Calculated properties

According to evGW0@r2SCAN, Sr2AuP [R3m, #160] has a calculated smallest direct gap of 1.143 eV. At the PBEsol level, Ga3Al4P7 [R3m, #160] (remark: without LO-TO splitting) shows a highest zone-center phonon of 471 cm-1. At the LDA level, LuAlSn [P-6m2, #187] (remark: doubtful) shows a mean Fermi velocity of 5.953 10⁵ m/s. At the r2SCAN level, C15 LaPt2 shows a density of states within about 0.2 eV of the Fermi level of 0.377 states/eV per atom. According to HSE06, VTa4HfC6 [P-3m1, #164] has a formation energy of -0.75 eV/atom. At the MACE-MPA-0 (machine-learned potential) level, mercury selenide [P42/mnm, #136] shows a volume of 32.8 Å³/atom. When HgSe (F-43m) is measured, the volume is 28.07 Å³/atom (diffraction). At the LDA level, PbSe2 [Pa-3] (+2.4% biaxial strain in the (111) plane, other dimensions held) shows a lowest optical phonon at the zone centre (negative if imaginary) of 21.58 cm⁻¹. According to MACE-MPA-0 (machine-learned potential), Y4OS3 [Cmmm, #65] (remark: without LO-TO splitting) has a highest zone-center phonon of 323 cm-1. According to PBEsol, Bi2GeS [I-42d, #122] (on the lattice of Tl2GeS) has a lowest optical phonon at the zone centre (negative if imaginary) of -102.3 cm⁻¹. According to r2SCAN, CdAl3N [Pm-3m, #221] has a volume of 14.0 Å³/atom. According to B3LYP, Cu2GeSSe2 [Cmc21, #36] has a calculated smallest direct gap of 1.256 eV. According to DD-PBE0, ordered BaS0.2Se0.8 [Immm, #71] has a calculated band gap of 3.31 eV.